{"formula": "ScTaO₄", "sg": "Cmmm", "xc": "PBEsol", "bulk modulus [GPa]": 203}
{"formula": "HfSn3S5Se3", "sg": "Pm", "xc": "MACE-MPA-0+D3(BJ) (machine-learned potential)", "bulk modulus [GPa]": 37}
{"formula": "AuCuAl₄", "sg": "Cccm", "xc": "MACE-MPA-0 (machine-learned potential)", "bulk modulus [GPa]": 110}
{"formula": "2H-WTe₂", "sg": "P6₃/mmc", "xc": "rev-vdW-DF2", "bulk modulus [GPa]": 39}
{"formula": "InAuSb2", "sg": "R3m", "xc": "PET-OMat-S (machine-learned potential)", "bulk modulus [GPa]": 43}
{"formula": "B2 MgAu", "sg": "Pm-3m", "xc": "PET-OMat-S (machine-learned potential)", "bulk modulus [GPa]": 81}
{"formula": "rock-salt PbSe", "sg": "Fm-3m", "xc": "PBEsol", "bulk modulus [GPa]": 54, "experiment": "bulk modulus 54.1 GPa"}
{"formula": "Mo", "sg": "Im-3m", "xc": "PW91", "bulk modulus [GPa]": 260, "experiment": "bulk modulus 272.5 GPa (298 K, isothermal)"}
{"formula": "Cs₃SbAsCl₉", "sg": "P3m1", "xc": "PET-OMat-S (machine-learned potential)", "bulk modulus [GPa]": 10}
{"formula": "CrNbC₂", "sg": "P4/mmm", "xc": "revPBE", "bulk modulus [GPa]": 247}
{"formula": "CuZn₂O₃", "sg": "P3m1", "xc": "SevenNet-0 (machine-learned potential)", "bulk modulus [GPa]": 128}
{"formula": "B2NP", "sg": "P-6m2", "xc": "rev-vdW-DF2", "bulk modulus [GPa]": 91}
{"formula": "GeSi₅N₈", "sg": "R-3m", "xc": "PBE", "bulk modulus [GPa]": 280}
{"formula": "SbScSe₂Te", "sg": "R3m", "xc": "PET-OMAD-S+D3(BJ) (machine-learned potential)", "bulk modulus [GPa]": 51}
{"formula": "In3Ga2P4As", "sg": "R3m", "xc": "MACE-MPA-0 (machine-learned potential)", "bulk modulus [GPa]": 66}
{"formula": "InAlAsP", "sg": "Pmm2", "xc": "PET-OMat-S (machine-learned potential)", "bulk modulus [GPa]": 63}
{"formula": "AgCuAl2S4", "sg": "I-4", "xc": "PBE", "bulk modulus [GPa]": 72}
{"formula": "ScInSe₃", "sg": "Cm", "xc": "MACE-MPA-0 (machine-learned potential)", "bulk modulus [GPa]": 28}
{"formula": "wurtzite ZnS", "sg": "P6₃mc", "xc": "LDA", "bulk modulus [GPa]": 87, "experiment": "bulk modulus 76 GPa (single crystal)"}
{"formula": "PdNi₃Si₄", "sg": "Pm", "xc": "GFN1-xTB (tight binding)", "remark": "doubtful: it relaxed to a cell whose proportions differ from the given one's by over 8%", "bulk modulus [GPa]": 100}
{"formula": "ZrMoCN", "sg": "R3m", "xc": "LDA", "bulk modulus [GPa]": 310}
{"formula": "RuMoGeSi₃", "sg": "P4mm", "xc": "PET-OMat-S (machine-learned potential)", "bulk modulus [GPa]": 171}
{"formula": "Li4CaZnSn2", "sg": "R-3m", "xc": "MACE-MPA-0 (machine-learned potential)", "bulk modulus [GPa]": 27}
{"formula": "Mg₃ZnSi₄As₈", "sg": "P1", "xc": "MACE-MPA-0+D3(BJ) (machine-learned potential)", "bulk modulus [GPa]": 70}